Formula & Symmetry & System & Theory & Remark & Result & experiment \\
\hline
Bi₂FeAlO₆ & R3 & ε = +3% along [0001], all other strain components zero & PW91 & - & largest atomic spin magnetic moment 3.878 μ_B & - \\
Ta2VCN2 & Pm & - & r²SCAN & - & lattice parameter along the a axis 5.089 Å; b lattice parameter 2.846 Å; unit-cell edge length c 5.169 Å; ρ 11.53 g/cm3; average nearest-neighbor distance ⟨d_NN⟩ 2.059 Å; conventional unit-cell parameter β 119.4 degrees & - \\
Zn₅SSe₂Te₂ & R3m & - & r²SCAN+D3(BJ) & - & V/N 23.9 Å³ per atom & - \\
ordered Si₀.₅Ge₂.₅N₄ & Pm & shear strain of +0.75% between the [010] and [001] directions & GGA-PBEsol & - & calculated direct gap E_g,dir 2.510 eV & - \\
Mg2Pb & Fm-3m & - & r²SCAN & - & lowest zone-centre optic mode frequency (negative when imaginary) 176.4 cm-1 & - \\
Ga₂AlN₃ & P3m1 & ε = +3% along [112̄0], all other strain components zero & B3LYP & - & calculated band gap 3.99 eV & Ga2AlN3 (alloy, P63mc): band gap 4.09 eV (film, photoluminescence peak) \\
PbBi2HfO6 & R3 & - & DFT-LDA & - & V/N 15.0 Å³ per atom & - \\
MnBi & P63/mmc & at 6 GPa & GGA-PBEsol & - & largest atomic spin magnetic moment 3.080 μ_B & MnBi (P63/mmc) at ambient pressure: ordered moment 3.8 μB (powder, for Mn, 293 K, form factor extrapolated to H = 0, neutron diffraction) \\
2H-tungsten telluride & - & - & GLLB-SC & - & hole eff. mass (directional harmonic avg.) 0.456 m0 & - \\
SbVSe4 & P-6m2 & +2% biaxial strain in the (0001) plane, other dimensions held & DFT-LDA & - & magnetic moment 0.15 μB/atom & - \\
KZnP & P6₃/mmc & +2% (0001) biaxial strain, out-of-plane dimension fixed & HSE06@PBE & - & calculated direct gap E_g,dir 1.542 eV & - \\
AuCuSn₂ & Pnnm & - & GGA-PBEsol & - & electronic DOS in a window of about ±0.2 eV centered on the Fermi energy 0.324 states/eV per atom & - \\
BaSrZr₂O₆ & Amm2 & initial symmetry: Cm (No. 8) & SevenNet-l3i5 (machine-learned potential) & - & V/N 15.1 Å³ per atom & - \\
Be₅Sc & P6/mmm & (0001) biaxial strain, ε = -1.5% & RPBE & - & electronic DOS in a window of about ±0.2 eV centered on the Fermi energy 0.278 states/eV per atom & - \\
HfTiVN₃ & P3m1 & (112̄0) biaxial strain, ε = -0.8% & GGA-PBE & doubtful & V/N 10.0 Å³ per atom & - \\
CdMgTe2 & P3m1 & - & GGA-PBEsol & - & V/N 33.6 Å³ per atom & - \\
rocksalt potassium fluoride & - & -2% strain applied along the [001] axis & GGA-PBEsol & - & strain energy per atom 2.026 meV/atom; uniaxial stress σ (positive in tension) -1.535 GPa & - \\
Zr2InC MAX phase & P63/mmc & +1.5% biaxial strain in the (0001) plane & DFT-LDA & - & V/N 17.9 Å³ per atom & - \\
Al2AsSb & R3m & +2.4% biaxial strain in the (10-10) plane & GGA-PBEsol & - & lowest zone-centre optic mode frequency (negative when imaginary) 58.69 cm-1 & - \\
diamond cubic elemental tin & - & (001) biaxial strain, ε = -0.75% & r²SCAN & - & calculated band gap 0.00 eV & unstrained Sn (α, Fd-3m): band gap 0.0 eV (300 K) \\
gamma-phosphorus(V) nitride & - & - & PET-OMat-S+D3(BJ) (machine-learned potential) & - & V/N 9.2 Å³ per atom & volume 9.25 Å³/atom (diffraction) \\
BaLaGaO₄ & I4mm & - & GGA-PBEsol & doubtful: it includes the strain energy of another functional's geometry & E_form -2.73 eV/atom & - \\
HfNbTiO₆ & Imm2 & - & r²SCAN & - & V/N 10.1 Å³ per atom & - \\
wurtzite aluminium nitride & P6₃mc & +1.5% (0001) biaxial strain, out-of-plane dimension fixed & MEAM (force field) & - & strain energy per atom 7.586 meV/atom; average of the two in-plane principal stresses (tension taken as positive) 7.394 GPa & - \\
TaTiGe2 & Pmmn & on the lattice of HfTiGe2 & GGA-PBEsol & - & average nearest-neighbor distance ⟨d_NN⟩ 2.639 Å; average distance from the Ta site to its 12 nearest neighbors 2.917 Å & - \\
Zr2TaNbS4Se4 & - & sheet, +1.5% biaxial strain in its plane & GGA-PBEsol & - & calculated band gap 0.00 eV & - \\
Li₂PdIn & F4̄3m & - & PET-MAD-S 1.6 (machine-learned potential) & - & V/N 16.0 Å³ per atom & - \\
NbZr2O6 & I4/mmm & - & GGA-PBEsol & - & V/N 10.6 Å³ per atom & - \\
WVO₄ & Cmmm & -1% strain applied along the [100] axis & GGA-PBEsol & - & V/N 10.3 Å³ per atom & - \\
Cu₂PF & R3̄m & - & rSCAN & - & electronic DOS in a window of about ±0.2 eV centered on the Fermi energy 0.299 states/eV per atom; mean magnitude of the group velocity on the Fermi surface 5.992 10⁵ m/s & - \\
B3 zirconium monocarbide & - & - & GGA-PBEsol & - & polycrystalline shear modulus in the Voigt-Reuss-Hill approximation 34.58 GPa; E_VRH 96.52 GPa; second-order elastic constant C11 179.7 GPa; second-order elastic constant C12 140.8 GPa; second-order elastic constant C44 50.82 GPa & ZrC (Fm-3m): shear modulus 164.5 GPa, Young's modulus 400 GPa (298 K) \\
NbZrAlN₃ & I4mm & - & GGA-PBE & - & electronic DOS in a window of about ±0.4 eV centered on the Fermi energy 0.282 states/eV per atom & - \\